DFT results

## TlCaSbBr2F4 (space group C2)
DFT-PBEsol results
remark: doubtful
electron effective mass m*: 0.68 m0

## TaMoS3Te (space group P3m1)
rVV10 results
a: 3.367 Å
c: 12.88 Å
D_calc: 6.572 g/cm³
avg. NN distance rNN: 2.530 Å

## Ru2SrO6 (space group P-31m), shear strain of +2.25% between the [1-100] and [0001] directions
DFT-PBEsol results
remark: without LO-TO splitting
maximum zone-center phonon frequency (no LO-TO splitting): 653 cm⁻¹
lab value: unstrained Ru2SrO6 (layered hexagonal, Ru honeycomb, P-31m): highest zone-centre phonon 632.5 cm⁻¹ (powder, 300 K, polarized Raman)

## SnPb2I6 (space group R-3m)
rVV10 results
remark: without LO-TO splitting
maximum zone-center phonon frequency (no LO-TO splitting): 137 cm⁻¹

## BaPd3Au2 (space group P6/mmm)
DFT-PBEsol results
remark: without LO-TO splitting
maximum zone-center phonon frequency (no LO-TO splitting): 207 cm⁻¹

## K3SbTe4 (space group I-43m)
DFT-PBEsol results
remark: doubtful: the gap is so narrow that the bands may be inverted
orientationally averaged effective hole mass (harmonic average): 0.817 m0

## Nb8AsP7 (space group Cmm2)
DFT-r2SCAN results
frequency of the lowest Γ-point optical mode (negative values denote imaginary frequencies): 92.28 cm⁻¹

## NbHf3CN3 (space group P3m1)
TPSS results
DOS near EF (about ±0.2 eV): 0.224 states/eV per atom